DFT results

Zr2VMoGa2 in P-4m2, tetragonal by hybrid DFT (HSE06) -> calculated band gap 0.00 eV
LaIr2Zn2 in I4/mmm, tetragonal by vdW-DF -> calculated band gap 0.00 eV
wurtzite indium monoarsenide, +1.6% strain along [0001], no Poisson relaxation by LAK (remark: doubtful: the gap is so narrow that the bands may be crossed or inverted) -> calculated band gap 0.13 eV [lab value: InAs (wurtzite, P63mc): band gap = 0.44 eV (nanostructure, 300 K, polarized photocurrent spectroscopy)]
Ni4Sn5Ge3 in P-43m, +2.4% uniaxial strain along [001] by hybrid DFT (HSE06) -> calculated band gap 0.00 eV